Calculated properties

Calculations on LiYO$_2$ in P6$_3$/mmc with LDA+U yield a C44 of -0.92 GPa.
Calculations on 1T-MnSe$_2$ (+1.5% biaxial strain in the (0001) plane) with rVV10 yield a mean atomic volume of 21.4 A^3/atom. Experimentally, unstrained MnSe2 (Pa-3) has a volume of 22.02 Å³/atom (diffraction).
Calculations on Ta3NbW2Ag2 in Pmm2 with PBEsol yield a Θ$_D$ (elastic) of 270.9 K.
Calculations on PdLaAs in I4$_1$md with SevenNet-0 (machine-learned potential) yield a lowest zone-center optical phonon frequency (negative if imaginary) of 34.93 1/cm.
Calculations on BaKAs in F$\bar{4}$3m with HSE06 (remark: without LO-TO splitting) yield a highest phonon wavenumber at q = 0 (without LO–TO splitting) of 131 1/cm.
With r2SCAN, we obtain for HfZrVN3 in P-6m2 a crystal density of 9.328 g/cm³, a mean nearest-neighbour (NN) spacing of 2.187 Å, a lattice constant a of 3.041 Å, a lattice parameter c of 16.12 Å and an average nearest-neighbor distance at the 6-coordinate V site of 2.142 Å.
With r²SCANh, we obtain for InFeBr6 in P-1 a computed bandgap energy of 1.57 eV.
With SevenNet-l3i5 (machine-learned potential), we obtain for Rh$_3$Nb$_2$V in P4/mmm a C44 of 75.24 GPa, a Hill-averaged Poisson ratio of 0.390, a longitudinal wave velocity of the polycrystalline aggregate of 5.518 km/s, a speed of sound (shear waves, polycrystal) of 2.339 km/s and a Θ$_D$ (elastic) of 317.5 K.
Calculations on TiZnO$_3$ in P$\bar{1}$ (+2% biaxial strain in the (001) plane) with PBEsol yield a strain energy of 4.186 meV per atom and a mean in-plane stress (negative in compression) of 2.368 GPa.
Calculations on Fe$_2$Mn$_4$GeSi in P$\bar{4}$m2 with r2SCAN (remark: doubtful) yield a formation energy from the elements of -0.14 eV per atom.
Calculations on HfRbCsBr$_6$ in I$\bar{4}$ with PBEsol yield a mean atomic volume of 34.0 A^3/atom.
Calculations on Au$_5$Ta in C2/m with LDA yield a formation energy from the elements of -0.01 eV per atom.
With PBEsol, we obtain for Au$_2$AlCaBa in I$\bar{4}$m2 a formation energy from the elements of -0.57 eV per atom.
Calculations on Sn$_2$Mg$_2$Sr in I4/mmm with PET-MAD-S 1.6 (machine-learned potential) (remark: without LO-TO splitting) yield a highest phonon wavenumber at q = 0 (without LO–TO splitting) of 301 1/cm.
Calculations on MnCs$_2$F$_2$Cl$_4$ in I4/mmm with HSE06 yield a highest spin moment of any atom of 2.833 μB.
Calculations on Sc5AlSb6 in R3 with r2SCAN yield a computed bandgap energy of 0.00 eV.